| Crystal | Case | Theory | Volume per atom [A^3/atom] | observed |
|---|---|---|---|---|
| A15 Mo3Ir | - | DFT-PBEsol | 15 | - |
| β-Mg2Si | uniaxial strain ε = +1.6% along [111] | WC | 21 | unstrained Mg2Si (Fm-3m): volume = 21.34 Å³/atom (diffraction) |